First-principles data

According to optB86b-vdW, TaHfC2 (R3m, #160) has a D(E) averaged from about 0.2 eV below to about 0.2 eV above EF of 0.433 states/eV per atom and an average band velocity magnitude at EF of 3.953 10⁵ m/s.

At the r²SCAN level, Sn5STe4 (R-3m) shows a theoretical density of 6.168 g/cc, an average distance from each atom to its closest neighbor of 3.107 Å, a unit-cell edge length a of 4.429 Å, a c lattice constant of 54.00 Å and a mean distance between the tin site and the 6 closest atoms of 3.130 Å.

At the ωB97X level, CsNaCaH4 (I4mm) shows a calculated direct gap Eg,dir of 8.843 eV.

According to AM05, Mg3Cu2Ag3 (P-62m, #189) (on the lattice of Mg3Pd2Ag3) has a D(E) averaged from about 0.2 eV below to about 0.2 eV above EF of 0.320 states/eV per atom.

According to AM05, Hf2PdAg3 (P4mm) (remark: doubtful: it includes the strain energy of another functional's geometry) has a formation enthalpy of -0.26 eV atom⁻¹.

At the PET-OMat-S (machine-learned potential) level, Ta4CoP (I422) shows a minimum optical phonon frequency ω_min at the Γ point (imaginary modes negative) of 67.18 cm⁻¹.

According to r²SCAN, Be2Sn2PAs3 (C2, #5) (-1.5% biaxial strain in the (001) plane) has a minimum optical phonon frequency ω_min at the Γ point (imaginary modes negative) of 86.55 cm⁻¹.

According to PBEsol+SOC, Rb2SrCdAs2 (P-4m2, #115) has a directionally averaged hole effective mass (harmonic mean) of 0.826 m_0.

At the PBEsol level, ZrMoNbN3 (P3m1, #156) shows a V/N of 10.7 A^3/atom.

At the PBEsol level, Co2Ni4AlGe5 (I4/mmm, #139) shows a formation enthalpy of -0.21 eV atom⁻¹.

At the r²SCAN level, KP3 (I4/mcm, #140) shows a formation enthalpy of 0.02 eV atom⁻¹.

At the SevenNet-l3i5 (machine-learned potential) level, Ta2Co3Cu (R-3m, #166) shows an incompressibility of 236 GPa.

At the TASK level, chalcopyrite ZnSiSb2 (+0.5% biaxial strain in the (100) plane) shows a calculated energy band gap of 1.28 eV.

At the LC-ωPBE level, stannite Cu2CdSnSe4 (I-42m) shows a calculated direct gap Eg,dir of 4.865 eV. Measurements on it find a band gap of 0.9 eV (stannite, 298 K).

At the r²SCAN level, Mg4Te3Se (Pmm2, #25) shows a theoretical density of 3.654 g/cc, an average distance from each atom to its closest neighbor of 2.694 Å, a unit-cell edge length a of 4.481 Å, a unit-cell edge length b of 8.984 Å, a c lattice constant of 6.309 Å and an average distance from Te to its 4 nearest neighbors of 2.788 Å.

According to PBEsol, Rb2PdF6 (P-3m1) (on the lattice of K2PdF6) has a calculated direct gap Eg,dir of 2.220 eV.

At the rev-vdW-DF2 level, Y2RuNi (P4/mmm, #123) (remark: doubtful) shows an average band velocity magnitude at EF of 4.009 10⁵ m/s.

According to r2SCAN+D3(BJ), Hf2NbPt (Fm-3m, #225) has a formation enthalpy of -0.52 eV atom⁻¹.

At the r²SCAN level, HgZnS2 (Pmc2_1, #26) shows a V/N of 22.5 A^3/atom.

At the MACE-MPA-0 (machine-learned potential) level, K3Ag3Bi2 (R-3m, #166) (remark: without LO-TO splitting) shows a highest-frequency Γ mode without LO–TO splitting of 169 cm⁻¹.

According to MACE-MPA-0 (machine-learned potential), PdNiF6 (R-3, #148) (+2.25% shear strain between [0001] and [11-20]) has an E_strained − E_unstrained of 0.994 meV atom⁻¹ and a shear stress of 1.098 GPa.

According to r²SCAN, Ag4ICl3 (Pm-3m) has a directionally averaged hole effective mass (harmonic mean) of 0.475 m_0.

According to PBEsol, BaNiSO (Cmcm, #63) has a formation enthalpy of -1.52 eV atom⁻¹.

According to OFR2, NaLuTe2 (R-3m) has a V/N of 29.4 A^3/atom.

According to LDA, Mg3BN3 (P4/mmm, #123) (+2.4% uniaxial strain along [001]) has a V/N of 10.5 A^3/atom. In the lab, unstrained Mg3BN3 (P63/mmc) shows a volume of 12.46 Å³/atom (diffraction).

According to LDA, Y2PBi (P4/nmm, #129) (remark: doubtful: it includes the strain energy of another functional's geometry) has a formation enthalpy of -0.92 eV atom⁻¹.

At the r2SCAN+D3(BJ)+SOC level, AlPt2In (Cmcm, #63) shows a V/N of 17.2 A^3/atom.

At the ωB97X level, Sn2O3 (P21/c) shows a calculated energy band gap of 6.63 eV.

At the HSE06 level, MgV2O5 (Cmcm, #63) shows a calculated energy band gap of 3.50 eV.

At the PBEsol level, Cd2AsI (I-42d) (at 2 GPa) shows a minimum optical phonon frequency ω_min at the Γ point (imaginary modes negative) of 20.45 cm⁻¹.

According to HSE06, WO3 (Pbcm, #57) (+0.75% uniaxial strain along [100]) has a V/N of 13.9 A^3/atom. When unstrained WO3 (P21/c) is measured, the volume is 13.24 Å³/atom (diffraction).

According to r²SCAN, MgNi2Al (P4/mmm, #123) (on the lattice of MgPt2Al) has an average distance from each atom to its closest neighbor of 2.620 Å and a mean distance between the nickel site and the 13 closest atoms of 2.796 Å.